Calculated properties

Within HSE06+D3, Mg2Al2Se5 (space group P-3m1) is found to have a CBM effective mass of 0.20 mₑ.
Zn3Al2Se6 (space group R3) was studied in GW (G0W0 from r2SCAN), where its calculated band gap E_g equals 3.21 eV.
α-sodium monouranate (strained +4.5% in shear between [010] and [100]) was studied in HSE06, where its calculated min. direct gap equals 3.889 eV and its hole conductivity effective mass (directional harmonic mean) equals 3.225 mₑ.
AgCuIn2Se4 (space group I-42m) was studied in MACE-MPA-0 (machine-learned potential), where its C44 equals 20.96 GPa, its ν_VRH equals 0.361, its longitudinal sound speed in the polycrystalline material equals 3.453 km s⁻¹, its shear sound speed (polycrystalline) equals 1.610 km s⁻¹ and its elastic Debye temperature θ_D equals 179.5 K.
Within PBEsol, UMo4C4 (space group I4/m) is found to have a lowest ω_opt(Γ) (< 0 if imaginary) of 116.0 cm^-1.
VNbWRu3 (space group P4mm) ((001) biaxial strain, ε = -0.8%) was studied in OFR2, where its density of states within about 0.2 eV of the Fermi energy equals 0.928 states/eV per atom.
CH6BF4N3 (space group R3m) (external pressure of 2 GPa) was studied in LDA, where its calculated min. direct gap equals 5.594 eV. Experiment gives CH6BF4N3 (R3m) at ambient pressure an optical gap of 6.42 eV (UV transmission cut-off edge).
Ca2TiS2Se2 (space group I4/mmm) was studied in PET-OMat-S (machine-learned potential), where its enthalpy of formation equals -1.54 eV/atom.